Simulation summary

1. tetragonal Sb2S2Te (space group I4/mmm), at p = 1.5 GPa: PBE calculated energy band gap 0.00 eV
2. rhombohedral CdCl2 (cadmium(II) chloride) (space group R-3m): GW (G₀W₀@PBE) calculated energy band gap 5.33 eV [expt.: band gap 6.4 eV (single crystal, near-normal-incidence reflectance)]
3. InGaN2 (space group Cm), -3% uniaxial strain along [001]: HSE06@PBE calculated energy band gap 1.54 eV [expt.: In0.5Ga0.5N (alloy, wurtzite, P63mc): band gap 1.75 eV (film, 295 K, optical absorption)]
4. trigonal Al3InN4 (space group P3m1): RPBE calculated energy band gap 1.50 eV
5. monoclinic Ni2NbZr (space group Pm), under uniaxial strain of -3.6% in the [010] direction, other dimensions fixed: PBEsol calculated energy band gap 0.00 eV
6. hexagonal GaScLa2O6 (space group P-6m2): HSE06 calculated energy band gap 4.60 eV
7. tetragonal CdIn2F4 (space group I4/mmm), at the lattice parameters of In2FeF4: LDA+U calculated energy band gap 2.18 eV
8. hexagonal Ga2SeS (space group P63mc): r2SCAN+D4 calculated energy band gap 1.70 eV
9. orthorhombic Mo2WSi6 (space group C222): TPSS calculated energy band gap 0.00 eV
10. tetragonal Zr3Si5C8 (space group P-4), biaxially strained by +0.5% in the (100) plane: HSE06@PBE calculated energy band gap 1.15 eV
11. SnGeSiN4 (space group Pm), -1.2% biaxial strain in the (100) plane: HSE06@PBE calculated energy band gap 3.07 eV
12. monoclinic Zr2HfCo6Si6 (space group C2/m): MS2 calculated energy band gap 0.00 eV
13. tetragonal ZnAgZrC2 (space group I-4m2): revPBE calculated energy band gap 0.00 eV
14. cubic FeCdBaH6 (space group F-43m): GW (G₀W₀@PBE) calculated energy band gap 1.85 eV
15. monoclinic Si4C (space group Cm), (0001) in-plane biaxial strain of +1%, no out-of-plane cell relaxation: r2SCAN+D3(BJ) calculated energy band gap 0.00 eV [expt.: Si0.8C0.2 (alloy, amorphous): band gap 2.0 eV (film, plasma-deposited from SiH4 and C2H4)]
16. trigonal Cd4TeSSe2 (space group P3m1), (0001) in-plane biaxial strain of +3%, no out-of-plane cell relaxation: PBEsol (remark: doubtful: the gap is so narrow that the bands may be crossed or inverted) calculated energy band gap 0.02 eV
17. tetragonal K2PdCl4 (potassium tetrachloropalladate) (space group P4/mmm): SCAN calculated energy band gap 1.76 eV [expt.: optical gap 1.83 eV (single crystal, 8 K, optical absorption)]
18. tetragonal SiO2 (silicon dioxide) (space group I4/mmm): HSE06@PBE calculated energy band gap 7.15 eV [expt.: SiO2 (hexagonal, P3121): band gap 8.9 eV (direct)]
19. In5Ga3P3Sb5 (space group Pm), +2.4% biaxial strain in the (100) plane, other dimensions held: LDA calculated energy band gap 0.00 eV
20. MoTe2, sheet: HSE06@PBE calculated energy band gap 1.65 eV
21. CsRbPtI6 (space group F-43m): HSE03 calculated energy band gap 0.93 eV
22. Ga2AlP3 (space group P3m1), +0.5% biaxial strain in the (11-20) plane: PBE calculated energy band gap 1.62 eV
23. tetragonal SrFCl (space group P4/nmm), at the lattice parameters of BaFCl: PBE calculated energy band gap 5.27 eV
24. GeSi5 (space group C2/m), -1.5% uniaxial strain along [010]: r2SCAN0 calculated energy band gap 1.53 eV
25. tetragonal Ni2Pt2Co2RuMn (space group P4/mmm), biaxially strained by -3.6% in the (001) plane: r²SCAN calculated energy band gap 0.00 eV
26. monoclinic AlSc4YN6 (space group Pm): HSE06 calculated energy band gap 1.16 eV
27. trigonal SiC2 (silicon dicarbide) (space group P-3m1), (0001) in-plane biaxial strain of +1%, no out-of-plane cell relaxation: PBE calculated energy band gap 0.27 eV
28. orthorhombic TaHfSi4 (space group F222): RPBE calculated energy band gap 0.00 eV
29. cotunnite-type barium hydride, -1.2% axial strain in the [100] direction: HSE06@PBE calculated energy band gap 3.56 eV
30. rock-salt lead(II) selenide (space group Fm-3m): PBEsol calculated energy band gap 0.17 eV [expt.: band gap 0.28 eV (direct)]
31. Ga3PAs2 (space group P3m1), +0.75% shear strain between [0001] and [1-100]: HSE06@PBE calculated energy band gap 1.28 eV
32. orthorhombic AlB2P3 (space group Cmcm), at p = 8 GPa: revTPSS calculated energy band gap 0.00 eV